Simulation summary

formula  symmetry  case  functional  remark  result  measured
AlLaSiO  P63mc  at 5 GPa  PBEsol  -  average electron effective mass 0.28 m₀  -
Hf4TeS  Pmma  -  HSE06  doubtful: it includes the strain energy of another functional's geometry  total energy with respect to the P-6m2 configuration with 0% unlike-atom pairs 49.91 meV per atom  -
Sn4PdNiOs2Ta4  I-4  +3% biaxial strain parallel to (001), zero out-of-plane strain  HSE06  doubtful  reciprocal of the direction-averaged inverse hole effective mass 0.869 m₀  -
Cd2Ge3O8  C2/m  +2.4% strain applied along the [100] axis  PBEsol  doubtful  reciprocal of the direction-averaged inverse hole effective mass 1.878 m₀  -
NiFe2W  P4/mmm  ε_biax = -0.8% in the (001) plane  PBEsol  -  lattice parameter a 3.580 Å; c 3.551 Å; ρ 12.92 g cm⁻³; nearest-neighbor distance averaged over all atoms 2.521 Å; minimum first-shell distance around Fe 2.521 Å; largest Fe–ligand distance in the first coordination shell 2.531 Å  -
CuInGe2O6  R3  on the lattice of CuInSi2O6  HSE06  -  computed minimum direct energy gap 1.815 eV  -
Ti4AuAsC2  P-6m2  -  MACE-MPA-0 (machine-learned potential)  -  atomic volume 14 A^3/atom  -
Sn4GaMg3  Pmmm  ε_biax = +1% in the (001) plane  r2SCAN  -  lattice parameter a 4.354 Å; b lattice parameter 4.547 Å; c 9.467 Å; ρ 5.471 g cm⁻³; nearest-neighbor distance averaged over all atoms 3.148 Å; minimum first-shell distance around Ga 3.148 Å  -
PtPdSi2S6  Cm  -  rev-vdW-DF2  -  computed energy band gap 1.1 eV  -
Mn3Na2Cl8  R-3m  120° magnetic order  HSE06  -  computed energy band gap 5.2 eV  -
NbScCa2O6  Fm-3m  -  LAK  -  formation energy per atom -3.3 eV/atom  -
NbAs  I41md  -  r2SCAN  -  ρ 7.925 g cm⁻³; nearest-neighbor distance averaged over all atoms 2.624 Å; lattice parameter a 3.456 Å; c 11.77 Å; mean bond length between the As site and its 6 nearest neighbours 2.627 Å  density = 7.93 g/cm³ (tetragonal), a = 3.452, c = 11.673 Å (tetragonal NbAs-type, 300 K, powder XRD)